Computed values

Formula, Space group, Method, Result, measured
tetragonal Na₃BeH₅, "I4/mcm, #140", HSE06, theoretical minimum direct band gap 5.62 eV, -
NaSbTeO6, P-31c, HSE06, theoretical minimum direct band gap 4.63 eV, -
half-Heusler HfNiSn, -, HSE06+D3, theoretical minimum direct band gap 1.49 eV; mass density 10.99 g/cm3; energy above the convex hull of competing phases -147 meV per atom, "density 10.5 g/cm³ (AgAsMg type, powder, X-ray density)"
tetragonal NaMgAs, "P4/nmm, #129", HSE06, theoretical minimum direct band gap 1.78 eV; theoretical band gap with SOC 1.68 eV, -
Y2HfO5, Cmcm, HSE06, theoretical minimum direct band gap 5.94 eV, -
triclinic Ba₃Br₄Cl₂, "P1, #1", r2SCAN, theoretical minimum direct band gap 4.87 eV, -
rhombohedral Cs₂O, "R-3m, #166", HSE06, theoretical minimum direct band gap 2.13 eV; mass density 4.14 g/cm3, "smallest direct gap 2.2 eV (powder, 4.2 K, optical absorption), density 4.65 g/cm³ (hexagonal, 298 K)"
brownmillerite-type Sr₂In₂O₅, -, HSE06, theoretical minimum direct band gap 2.31 eV, -
MgAs2, Pna21, HSE06, theoretical minimum direct band gap 2.01 eV, -
monoclinic InP₃O₉, "Cc, #9", HSE06, theoretical minimum direct band gap 6.67 eV, -
trigonal Ca₂H₃Br, "P-3m1, #164", HSE06, theoretical minimum direct band gap 2.84 eV, -
antifluorite Mg2Ge, Fm-3m, HSE06, theoretical minimum direct band gap 1.79 eV; theoretical band gap with SOC 0.44 eV, "smallest direct gap 1.64 eV (antifluorite, E0 transition at k = 0, tentative assignment, electroreflectance), band gap 0.53 eV (300 K, indirect)"
monoclinic Ga₂Se₃, -, HSE06, theoretical minimum direct band gap 2.11 eV; theoretical band gap with SOC 2.05 eV, "band gap 1.98 eV (β, 300 K, electrical), band gap 2.28 eV (optical absorption edge)"
calcite-type SrCO₃, -, HSE06, theoretical minimum direct band gap 6.69 eV, -
monoclinic BeAlH₅, "P2₁, #4", HSE06, theoretical minimum direct band gap 4.78 eV, -
monoclinic CuAs₂O₆, "C2/m, #12", r²SCAN+U+rVV10, theoretical minimum direct band gap 2.05 eV, -
monoclinic LaScGe₂O₇, "C2, #5", HSE06, theoretical minimum direct band gap 5.84 eV; mass density 4.85 g/cm3; energy above the convex hull of competing phases 2 meV per atom, -
monoclinic Zr₆Nb₂O₁₇, "C2, #5", HSE06, theoretical minimum direct band gap 4.55 eV, -
Sr2CuTeO6, I4/m, r²SCAN+U+rVV10, theoretical minimum direct band gap 2.24 eV, -
monoclinic SiSeS, "P2₁/c, #14", HSE06, theoretical minimum direct band gap 3.72 eV, -
Zn3(BO3)2, C2/c, HSE06, theoretical minimum direct band gap 4.98 eV, -
triclinic SrWN₃, "P1, #1", HSE06, theoretical minimum direct band gap 2.22 eV, -
pyrite-type CoPS, -, HSE06, theoretical minimum direct band gap 2.46 eV, -
NaLaO2, I41/amd, HSE06, theoretical minimum direct band gap 4.62 eV, -